orthorhombic copper germanate was studied in HSE06+D3, where its volume equals 11.8 Å³/atom. As measured, it has a volume of 11.98 Å³/atom (diffraction). Within r2SCAN+rVV10, beta-FeSe in P4/nmm is found to have a volume of 21.0 Å³/atom. Measurements on it find a volume of 19.65 Å³/atom (293 K, diffraction). RbCaF3 (rubidium calcium fluoride) in Pm-3m, #221 was studied in RPBE, where its volume equals 19.6 Å³/atom. As measured, it has a volume of 17.56 Å³/atom (diffraction). orthorhombic Sb2Se3 in Pnma was studied in PBE, where its volume equals 29.9 Å³/atom. Experimentally, Sb2Se3 (Pnma) has a volume of 26.92 Å³/atom (diffraction). Ba2YbTaO6 in Fm-3m, #225 was studied in r2SCAN+D4, where its volume equals 14.7 Å³/atom. When it is measured, the volume is 14.77 Å³/atom (diffraction). alpha-beryllium sulfate was studied in optB88-vdW, where its volume equals 11.5 Å³/atom. In the lab, it shows a volume of 11.59 Å³/atom (diffraction). Within r2SCANh, KEuSiS4 in P21, #4 is found to have a volume of 25.7 Å³/atom. Experimentally, KEuSiS4 (P21) has a volume of 24.64 Å³/atom (170 K, diffraction). half-Heusler HfPtSn was studied in r2SCAN, where its volume equals 21.3 Å³/atom. In experiments on HfPtSn (F-43m), the volume is 20.94 Å³/atom (diffraction). Within vdW-DF3-opt2, CeCoIn5 in P4/mmm, #123 is found to have a volume of 22.6 Å³/atom. Measurements on it find a volume of 22.80 Å³/atom (diffraction). Within revPBE, Li2Mo2O5(SeO3)2 in Pmn21, #31 is found to have a volume of 14.6 Å³/atom. SmCrO3 (samarium chromite) in Pnma, #62 was studied in HSEsol, where its volume equals 10.9 Å³/atom. When SmCrO3 (Pm-3m) is measured, the volume is 11.50 Å³/atom (diffraction). cubic cadmium fluoride was studied in r2SCANh, where its volume equals 12.9 Å³/atom. As measured, CdF2 (Fm-3m) has a volume of 13.03 Å³/atom (diffraction). Within rev-vdW-DF2, L12 FePd3 is found to have a volume of 14.4 Å³/atom. Fe2TiO4 in Imma was studied in PBEsol, where its volume equals 10.3 Å³/atom. When Fe2TiO4 (Fd-3m) is measured, the volume is 11.14 Å³/atom (diffraction). ZnSe (zinc selenide) was studied in rVV10, where its volume equals 23.9 Å³/atom. Measurements on it find a volume of 22.76 Å³/atom (diffraction). Within revPBE, rhombohedral nickel subsulfide is found to have a volume of 13.8 Å³/atom. Experimentally, it has a volume of 13.60 Å³/atom (diffraction). Cs2HgSe2 in Pbam, #55 was studied in SCAN, where its volume equals 41.2 Å³/atom. Experimentally, Cs2HgSe2 (Pbam) has a volume of 39.83 Å³/atom (100 K, diffraction). Within BEEF-vdW, Na2Mg(CO3)2 in R-3, #148 is found to have a volume of 11.0 Å³/atom. In the lab, it shows a volume of 10.54 Å³/atom (diffraction). orthorhombic lanthanum gallate was studied in revPBE+D3, where its volume equals 12.0 Å³/atom. Experiment gives it a volume of 11.78 Å³/atom (diffraction). Within PBE+D3, Heusler Rh2MnSn in Fm-3m, #225 is found to have a volume of 15.0 Å³/atom. Experimentally, it has a volume of 15.27 Å³/atom (diffraction). Ga2SnGeS6 in Fdd2, #43 was studied in vdW-DF3-opt2, where its volume equals 23.6 Å³/atom. In the lab, it shows a volume of 23.79 Å³/atom (298 K, diffraction). Within vdW-DF-cx, Lu5Si3 in P63/mcm, #193 is found to have a volume of 21.8 Å³/atom. In the lab, it shows a volume of 22.35 Å³/atom (diffraction). Within r2SCAN0, perovskite potassium magnesium fluoride in Pm-3m, #221 is found to have a volume of 12.4 Å³/atom. Experimentally, KMgF3 (Pm-3m) has a volume of 12.67 Å³/atom (diffraction). Within r2SCAN+rVV10, Pd2ZrGa in Fm-3m, #225 is found to have a volume of 16.3 Å³/atom.